NbMoSe4 (P-3m1), -1% uniaxial strain along [11-20] / DFT-LDA / average DOS within approximately ±0.4 eV of the Fermi level 0.403 states/eV per atom
LuTaO4 (Cmc2_1) / TASK / me* 1.53 m_e
ZrTiSe4 (C2/m) / DFT-LDA / E_form -1.09 eV atom⁻¹
W3Mo3Ni2 (P4mm), +4.5% shear strain between [001] and [110] / HSE06 hybrid DFT / computed energy gap 0.00 eV
GaAlBAs2P (P1), P1 order with 56% unlike pairs / B3PW91 (remark: doubtful: it includes the strain energy of another functional's geometry) / ΔE relative to the C2 configuration -0.281 meV per atom
In6O3N2 (C2/m) / DFT (PBEsol) / computed energy gap 0.00 eV
AgInGa5 (P4/mmm), -2.4% biaxial strain in the (110) plane / HSEsol+SOC / average DOS within approximately ±0.2 eV of the Fermi level 0.261 states/eV per atom / E(ε) − E(0) 1.840 meV per atom / avg. in-plane stress (+ = tension) -0.731 GPa
Pt3Cu5 (Cmmm) / PET-MAD-S 1.6 (machine-learned potential) / G_Hill 64.89 GPa / E_VRH 173.3 GPa / VRH Poisson's ratio 0.336 / longitudinal acoustic velocity (polycrystalline average) 4.285 km/s / transverse wave speed cT in a polycrystalline solid 2.131 km/s / Debye temperature ΘD from the average sound velocity 301.9 K
SnZr2Te3Se3 (P3m1) / r2SCAN-L (remark: doubtful: it includes the strain energy of another functional's geometry) / E_form -0.91 eV atom⁻¹
SrCoHgGa2 (P4/mmm) / PBEsol+SOC / average DOS within approximately ±0.2 eV of the Fermi level 0.622 states/eV per atom
Mg3NbO4 (Cmmm) / DFT (PBEsol) / mean atomic volume 9.8 Å3/atom
Ag3AsS4 (Pmn2_1), at 2 GPa / HSE06 hybrid DFT / mean atomic volume 22.1 Å3/atom [experiment: Ag3AsS4 (Pmn21) at ambient pressure: volume = 22.33 Å³/atom (diffraction)]